| Formula | Space group | System | Method | Remark | Result | measured |
|---|---|---|---|---|---|---|
| Ga₃InP₃Sb | P3m1, #156 | at a pressure of 1 GPa | PBE0 | - | computed energy gap 0.97 eV | - |
| Ga₂Ge₂O₇ | C2/m, #12 | - | DFT-PBEsol | without LO-TO splitting | top zone-centre optical mode 1044 cm^-1 | - |
| gamma-copper(I) iodide | - | - | N12 | - | volume per atom 27.1 Å^3/atom | volume = 27.74 Å³/atom (diffraction) |
| HfLu₂O₅ | C2/c, #15 | - | DFT-PBEsol | - | Debye temperature from elastic constants 373.3 K | - |